First-principles data

vdW-DF-cx run on Ba₂AuO₃ (barium gold oxide) [Immm, no. 71] finished: formation energy = -2.05 eV/atom
HSE12 run on ThCr2Si2-type SrCo2Si2 [I4/mmm], +1% biaxial strain in the (001) plane finished: computed VBM–CBM gap = 0.00 eV
PET-OMAD-S (machine-learned potential) run on MgV₄GaC₂ (magnesium vanadium gallium carbide) [P6̄m2, no. 187] finished: Voigt–Reuss–Hill shear modulus = 87.78 GPa, isotropic Young's modulus in the Voigt–Reuss–Hill (VRH) scheme = 217.2 GPa, elastic constant C11 = 258.5 GPa, elastic constant C12 = 82.37 GPa, elastic constant C13 = 78.29 GPa, elastic constant C33 = 245.3 GPa
GGA-PBEsol run on HfSc₃Ga₄Sb₄ (hafnium scandium gallium antimonide) [I4mm, no. 107], on the lattice of HfTi3Ga4Sb4 finished: minimum optical phonon frequency ω_min at the Γ point (imaginary modes negative) = 63.30 cm⁻¹
GGA-PBEsol run on Ca6Ni3PdRh2 [Immm] finished: bulk modulus = 65 GPa
HSE06+D3(BJ) run on SnWMoS₆ (tin tungsten molybdenum sulfide) [Cm, no. 8], +1% uniaxial strain along [010] finished: computed Eg^dir = 1.005 eV
GGA-PBEsol run on YNi₃Cu₂ intermetallic [P6/mmm, no. 191] finished: elastic constant C33 = 293.6 GPa, elastic constant C44 = 68.76 GPa, ν_VRH = 0.302, polycrystalline longitudinal elastic wave velocity vl = 5.564 km s⁻¹, transverse sound velocity vt of the polycrystalline aggregate = 2.962 km s⁻¹, ΘD (elastic) = 414.4 K
r²SCAN run on Hf₃Zr intermetallic [Pmm2, no. 25], on the lattice of Sc3Zr finished: intrinsic resistivity at 300 K = 38.5 μΩ-cm
LDA (VWN) run on ScGaAlN₃ (scandium gallium aluminum nitride) [P3̄m1, no. 164] finished: orientationally averaged effective hole mass (harmonic average) = 0.621 m_0
PET-OMAD-S (machine-learned potential) run on Cs2NaRhCl6 [P-3m1] finished: bulk modulus = 9 GPa
r²SCAN run on In₃Al₃Sb₂As₄ [P3m1, no. 156] (remark: without LO-TO splitting) finished: highest-frequency Γ mode without LO–TO splitting = 368 cm⁻¹
r²SCAN run on TaZrWMo intermetallic [P4mm, no. 99] finished: cell volume per atom = 17.7 Å³ per atom
HSE06+D3(BJ) run on 1T-NbTe2 [P-3m1], +1.5% uniaxial strain along [11-20] finished: density of electronic states g(E) within roughly 0.2 eV on either side of the Fermi level = 0.500 states/eV per atom, Fermi-surface average of vF = 5.817 10⁵ m/s, strain energy = 1.688 meV atom⁻¹, σ_uniaxial (tensile > 0) = 1.613 GPa
r²SCAN run on Cs₂LiRhCl₆ (cesium lithium rhodium chloride) [P3̄m1, no. 164] (remark: doubtful) finished: electron effective mass = 2.07 m_0
GFN1-xTB (tight binding) run on Ga₂Al₃As₅ (gallium aluminum arsenide) [I4̄m2, no. 119] finished: cell volume per atom = 22.6 Å³ per atom
SevenNet-0+D3(BJ) (machine-learned potential) run on zinc orthogermanate [I4̄2m, no. 121] finished: cell volume per atom = 13.4 Å³ per atom [measured: Zn2GeO4 (R-3): volume 13.41 Å³/atom (diffraction)]
LDA run on Al₂GeSi [Cm, no. 8] finished: density of electronic states g(E) within roughly 0.2 eV on either side of the Fermi level = 0.423 states/eV per atom
optB86b-vdW run on Ta₃Fe₃Ni₃AlGa₂ [Imm2, no. 44] (remark: doubtful: it includes the strain energy of another functional's geometry) finished: formation energy = -0.33 eV/atom
HSE run on Na₅Sn₂ intermetallic [R3̄m, no. 166] finished: computed VBM–CBM gap = 0.00 eV
GGA-PBEsol run on RbLi2BiCl6 [R-3] finished: orientationally averaged effective hole mass (harmonic average) = 3.131 m_0, Voigt–Reuss–Hill shear modulus = 7.56 GPa, isotropic Young's modulus in the Voigt–Reuss–Hill (VRH) scheme = 19.41 GPa, elastic constant C11 = 31.52 GPa, elastic constant C12 = 10.49 GPa, elastic constant C13 = 7.58 GPa
CAM-B3LYP run on In4P2AsSb [P3m1] finished: computed VBM–CBM gap = 2.45 eV
PBEsol+DMFT run on AgNiP (silver nickel phosphide) [F4̄3m, no. 216], on the lattice of CuNiP finished: maximum dynamically screened moment of a d shell in the paramagnetic state = 0.061 μ_B, instantaneous d-shell moment (maximum over sites) = 0.965 μ_B, mass enhancement m*/m = 1.196
r²SCAN run on scheelite erbium vanadate finished: highest spin moment of any atom = 2.961 μ_B
GGA-PBEsol run on In₂Al₂AsSb₃ [P3m1, no. 156] finished: bulk modulus = 51 GPa
MACE-MPA-0 (machine-learned potential) run on SiGe [P4̄m2, no. 115], +2% uniaxial strain along [100] finished: strain energy = 3.122 meV atom⁻¹, σ_uniaxial (tensile > 0) = 2.277 GPa
GGA-PBEsol run on potassium metagallate [I4̄2d, no. 122] finished: electron effective mass = 0.38 m_0
GGA-PBEsol run on Al₃P₂As [P3m1, no. 156], at 2 GPa finished: minimum optical phonon frequency ω_min at the Γ point (imaginary modes negative) = 72.32 cm⁻¹, κl,avg (300 K) = 45.81 W/(m K), κL perpendicular to c at 300 K = 51.43 W/(m K), c-axis lattice thermal conductivity at 300 K = 34.58 W/(m K), Tr(κL)/3 at 300 K with zero isotopic mass variance = 45.81 W/(m K)
HSE run on SrTaP₂O₈ [C2/m, no. 12], -1% biaxial strain in the (001) plane finished: computed VBM–CBM gap = 0.00 eV
mBEEF run on Cd₂ZnSeS₂ [Cmc2₁, no. 36] finished: formation energy = -0.76 eV/atom
WC run on YRu₂Ga₂B (yttrium ruthenium gallium boride) [P4/mmm, no. 123] (remark: doubtful: it includes the strain energy of another functional's geometry) finished: formation energy = -0.61 eV/atom
LDA run on Sc₂N (scandium nitride) [P6₃mc, no. 186] finished: minimum optical phonon frequency ω_min at the Γ point (imaginary modes negative) = 57.03 cm⁻¹
r2SCAN+rVV10 run on Pb₃S₂Se [Cmcm, no. 63] finished: formation energy = -0.70 eV/atom